{"compound": "MgS", "space_group": "F-43m, cubic", "method": "hybrid DFT (HSE06)", "theoretical smallest valence-to-conduction band gap at the same k-point [eV]": 4.551}
{"compound": "BiCa3BrCl2", "space_group": "P4/mmm, tetragonal", "method": "rVV10", "theoretical smallest valence-to-conduction band gap at the same k-point [eV]": 1.533}
{"compound": "lonsdaleite Si", "system": "biaxially strained by +1% in the (11-20) plane", "method": "CAM-B3LYP", "theoretical smallest valence-to-conduction band gap at the same k-point [eV]": 4.463, "ΔE vs. the undeformed cell [meV/atom]": 2.756, "average in-plane stress (tensile positive) [GPa]": 2.377, "observed": "unstrained Si (diamond structure, Fd-3m): smallest direct gap = 3.35 eV (at Gamma point)"}
{"compound": "Ga4HgP4Se", "space_group": "R3m, rhombohedral", "system": "keeping the HgGa4As4Se lattice", "method": "HSEsol+SOC", "theoretical smallest valence-to-conduction band gap at the same k-point [eV]": 0.843}
{"compound": "Mg2HfZrN4", "space_group": "P2/m", "system": "+1.2% biaxial strain in the (010) plane", "method": "AM05", "theoretical smallest valence-to-conduction band gap at the same k-point [eV]": 1.007}
{"compound": "GeSi2", "space_group": "P3m1", "system": "-1.2% uniaxial strain along [0001]", "method": "hybrid DFT (HSE06)", "theoretical smallest valence-to-conduction band gap at the same k-point [eV]": 1.791}
{"compound": "K4H2ClBr", "space_group": "P2/m, monoclinic", "system": "under 8 GPa", "method": "r2SCAN+D3(BJ)", "theoretical smallest valence-to-conduction band gap at the same k-point [eV]": 4.831}
{"compound": "cubic CdTe", "method": "DFT (LDA)", "theoretical smallest valence-to-conduction band gap at the same k-point [eV]": 0.615, "observed": "band gap = 1.5 eV (sphalerite, at Γ)"}
{"compound": "chalcopyrite ZnSiN2", "method": "DFT (PBEsol)", "theoretical smallest valence-to-conduction band gap at the same k-point [eV]": 3.355}
{"compound": "AlLiCs2Cl6", "space_group": "Fm-3m, cubic", "system": "under 1 GPa", "method": "SCAN+rVV10", "theoretical smallest valence-to-conduction band gap at the same k-point [eV]": 4.846}
{"compound": "rutile SnO2", "space_group": "P42/mnm, tetragonal", "system": "-1.2% [100] uniaxial strain", "method": "DSH", "theoretical smallest valence-to-conduction band gap at the same k-point [eV]": 4.132, "observed": "unstrained SnO2 (rutile, P42/mnm): band gap = 3.8 eV (powder, UV-vis-NIR diffuse reflectance)"}
{"compound": "HfCu2Se3", "space_group": "P21/m, monoclinic", "method": "hybrid DFT (HSE06)", "theoretical smallest valence-to-conduction band gap at the same k-point [eV]": 1.287}